PBEsol+D3 predicts that MgSnAs2 in Cm has a N(E) within ~0.2 eV of EF of 0.098 states/eV per atom. DFT-PBEsol gives Ba2MnB2O6 in C2/m (spins alternating (010) planes) a magnetization M of 0.00 μB/atom. DFT-PBEsol gives TaNiAgAl in F-43m a formation energy of -0.01 eV/atom. DFT (r2SCAN) predicts that zeta-V4C3 has a N(E) within ~0.2 eV of EF of 0.465 states/eV per atom, a modulus of rigidity (Hill average) of 169.1 GPa, a Young's modulus (Voigt–Reuss–Hill average) of 420.2 GPa, a c11 of 552.9 GPa, a c12 of 137.4 GPa and a c13 of 137.0 GPa. DFT (r2SCAN) predicts that CaB4O7 in Cmcm (ε_biax = +2.4% in the (001) plane) has an electron band mass of 0.78 m₀. DFT-PBEsol predicts that Pt4NiCu5 in C2/m has a formation energy of -0.10 eV/atom. DFT (r2SCAN) gives Ni6Cu2Zn in Fmmm a bulk elastic modulus of 189 GPa. r²SCAN+rVV10 predicts that C2H6Cd in P21/c has a volume of 9.9 A^3/atom. When C2H6Cd (P21/c) is measured, the volume is 11.16 Å³/atom (150 K, diffraction). DFT-PBEsol gives MgCd3Zn2S6 in P3m1 a calculated electronic band gap of 1.37 eV. rev-vdW-DF2 gives skippenite (Bi2Se2Te) (uniaxial strain ε = +2.4% along [0001]) a volume of 31.2 A^3/atom. Experimentally, unstrained Bi2Se2Te (R-3m) has a volume of 29.43 Å³/atom (diffraction). PBEsol+SOC gives GdAu6Si2 in P4/mmm a largest local spin magnetic moment μ_spin of 6.708 Bohr magnetons and a largest orbital moment magnitude on any atom of 0.119 Bohr magnetons. r²SCAN-L gives Mg2HfTiN4 in P-1 (P-1 atomic arrangement) (remark: doubtful: the cells may differ in a second way, such as a distortion that only some of them made, so their differences needn't come from the stated change) a calculated electronic band gap of 0.91 eV. DFT (r2SCAN) gives SrCaCoMoO6 in P42/m a formation energy of -2.53 eV/atom. DFT-PBEsol gives SrAu3Ga in I4mm a N(E) within ~0.2 eV of EF of 0.423 states/eV per atom. HSE06+BSE gives TlTaF6 in R-3m an exciton binding energy (lowest direct state) of 3.416 eV, a first bright exciton energy EX of 4.353 eV, an optical absorption threshold at 10 per micron of 5.067 eV, a reflectivity at 589 nm of 6.673 % and an index of refraction at 589 nm of 1.697. DFT-PBEsol predicts that Ti3Rh6In2Sn in Immm has a formation energy of -0.72 eV/atom. hybrid DFT (HSE06) predicts that Ag2SbInTe4 in C2 has a calculated electronic band gap of 0.94 eV. DFT-PBEsol predicts that CaCu2SiSe3Te in Cm (Cm order with 44% unlike pairs) has a harmonic average of the effective mass of holes over crystal directions of 0.500 m₀ and a total energy minus that of the Cm configuration in which 54% of pairs are unlike of 14.14 meV atom⁻¹. DFT-PBEsol gives Sc3Rh2Ag3 in P-62m a bulk elastic modulus of 111 GPa. r²SCAN+rVV10 gives IrCu4Al5 in P4/mmm a formation energy of -0.35 eV/atom. DFT-PBEsol gives ZrSiO4 in Pmmm a harmonic average of the effective mass of holes over crystal directions of 2.333 m₀. hybrid DFT (HSE06) predicts that Ba2SiOSe3 in P21/m has an electron band mass of 0.71 m₀. hybrid DFT (HSE06) predicts that Sc2Pb in P4/nmm (using the Sc2Sb cell parameters) has a calculated electronic band gap of 0.00 eV. DFT (r2SCAN) gives Cd2PbS3 in I4/mmm a formation energy of -0.65 eV/atom. r²SCAN+rVV10 predicts that MnRe2O8 in P-3m1 (remark: not the ground state) has a magnetization M of 0.45 μB/atom. PET-MAD-S 1.6+D3(BJ) (machine-learned potential) gives Pb2Mg5S4Se3 in R3m (remark: without LO-TO splitting) a top zone-centre optical mode of 378 cm-1. DFT-PBEsol gives NaCaHfNbO6 in F-43m (remark: doubtful) a harmonic average of the effective mass of holes over crystal directions of 1.469 m₀. AM05 gives LiNbO3-type MgTiO3 (ε_biax = -1% in the (0001) plane) a harmonic average of the effective mass of holes over crystal directions of 1.790 m₀. SevenNet-l3i5 (machine-learned potential) gives Ca2ZrO4 in I4/mmm a softest optical mode frequency at q = 0 (negative if unstable) of -139.4 cm-1. PET-MAD-S 1.6+D3(BJ) (machine-learned potential) gives C5H5FBrN in P21/m a softest optical mode frequency at q = 0 (negative if unstable) of 34.50 cm-1. DFT (r2SCAN) predicts that Ca2YSe3 in P-3m1 (using the Ca2YS3 cell parameters) has a c33 of 143.4 GPa, a c44 of 82.13 GPa, a ν (Hill average) of 0.274, a polycrystalline P-wave velocity of 5.813 km/s, a transverse acoustic velocity vT in polycrystalline form of 3.245 km/s and a ΘD (elastic) of 382.5 K. LAK predicts that In3GaAl2Sb5P in Cm has an optical absorption threshold at 10 per micron of 1.704 eV, a reflectivity at 589 nm of 40.56 %, an index of refraction at 589 nm of 4.188, a k (589 nm) of 1.125, an index of refraction at 193 nm of 0.871 and a k (193 nm) of 2.192.